formula, symmetry, case, theory, remark, result, experiment
FrCsAgGaCl6, F-43m, -, PBEsol+SOC, doubtful, hole mass (harmonic mean over directions) 0.672 m_e, -
δ′-NbN, P63/mmc, +1.5% uniaxial strain along [1-100], DFT (r2SCAN), -, mean transverse strain -0.348 %, -
rhombohedral PbB2SnO6, No. 148, uniaxial strain ∥ [0001]: +1%, DFT-PBEsol, -, "energy relative to the unstrained cell 0.275 meV/atom; uniaxial stress, positive in tension 0.732 GPa", -
WMo3S6Te2, P3m1, -, rVV10, -, volume 20 Å³/atom, -
Sr2SiO4, I4/mmm, -, LAK, -, computed smallest direct gap 5.218 eV, -
L12 TiCo3, No. 221, under biaxial strain of -3.6% in the (111) plane, DFT (LDA), -, "density of states within about 0.2 eV of the Fermi level 1.238 states/eV per atom; mean Fermi velocity 2.587 10⁵ m/s; largest spin moment on one atom 0.000 μB; energy relative to the unstrained cell 56.06 meV/atom; mean in-plane stress, positive in tension -25.27 GPa", -
cubic Mn2CoSn, No. 216, "+2% (111) biaxial strain, out-of-plane dimension fixed", AM05, "doubtful: the run may have ended in a false, metastable or unconverged electronic or spin state", magnetic moment 2.0 μB/atom, "unstrained Mn2CoSn (F-43m): saturation moment per atom 0.745 μB (polycrystal, 5 K, SQUID)"
NaIF2, P63/mmc, -, DFT-PBEsol, -, hole mass (harmonic mean over directions) 0.793 m_e, -
rhombohedral Mg2ScWS6, No. 146, -, r2SCAN+D3(BJ)-ATM, -, volume 20 Å³/atom, -
orthorhombic AlCoRuNi, No. 47, -, hybrid DFT (HSE06), -, density of states within about 0.2 eV of the Fermi level 0.186 states/eV per atom; spin polarisation near the Fermi level 0.97 %; largest spin moment on one atom 2.511 μB, -
famatinite Cu3SbS4, I-42m, -1% uniaxial strain along [100], hybrid DFT (HSE06), doubtful, computed band gap 0.8 eV, "unstrained Cu3SbS4 (famatinite, I-42m): band gap 0.74 eV (298 K)"
monoclinic NaLa2AgTe4, No. 10, -, B3LYP, -, lowest optical phonon at the zone centre (negative if imaginary) -37.30 cm⁻¹, -
cubic CsLuRuH6, No. 216, -, vdW-DF2, -, volume 14 Å³/atom, -
trigonal Ta2NbV2N5, No. 156, -, DFT (r2SCAN), -, lattice constant a 2.874 Å; lattice constant c 13.91 Å; density 10.45 g/cm³; mean distance to the nearest neighbour 2.146 Å, -
tetragonal ScPd4AlGa2, No. 123, -, DFT (r2SCAN), -, volume 15 Å³/atom, -
rhombohedral ordered Ga0.4Al0.6N, No. 160, -, LAK, doubtful: it includes the strain energy of another functional's geometry, formation energy -1.2 eV/atom, -
tetragonal AuMg4, No. 139, -, DFT-PBEsol, -, formation energy -0.2 eV/atom, -
KLaTe2, R-3m, -, r2SCAN+D4, -, volume 39 Å³/atom, volume 38.36 Å³/atom (diffraction)
Ti4GaO2S, P-6m2, -, DFT-PBEsol, -, formation energy -1.7 eV/atom, -
tetragonal MgCu2PbTe4, No. 121, -, DFT (r2SCAN), without LO-TO splitting, highest zone-center phonon 272 cm-1, -
AlB2-type NbB2, No. 191, -, DFT (LDA), -, density of states within about 0.4 eV of the Fermi level 0.329 states/eV per atom, -
rhombohedral GaAuBi2, No. 160, at 3 GPa, DFT (r2SCAN), -, change in volume -5.812 %, -
Cu3PSe4, P-43m, -, HISS, -, lowest optical phonon at the zone centre (negative if imaginary) 53.94 cm⁻¹, -
tetragonal Mo4Cr, No. 87, -, DFT (LDA), -, density of states within about 0.2 eV of the Fermi level 0.715 states/eV per atom, -